Calculated properties

We ran DFT (r2SCAN) on a (10-11) slab of rhombohedral Sc4Ti3SnO14 in R-3m (remark: perhaps lowered by a distortion) and found that its surface energy is 1.29 J/m².

We ran DFT (r2SCAN) on a (001) slab of tetragonal LiBa7W8O32 in I-4 and found that its surface energy is 0.35 J/m².

We ran r2SCAN+U on trigonal BaCo2(PO4)2 in P-3 and found that its volume is 15.4 Å³ per atom. When it is measured, the volume is 15.01 Å³/atom (diffraction).

When erbium dititanate pyrochlore is calculated with hybrid DFT (HSE06), the density is 7.18 g/cm³ and the energy above competing phases is 5 meV/atom. Experimentally, it has a density of 7000 kg/m³.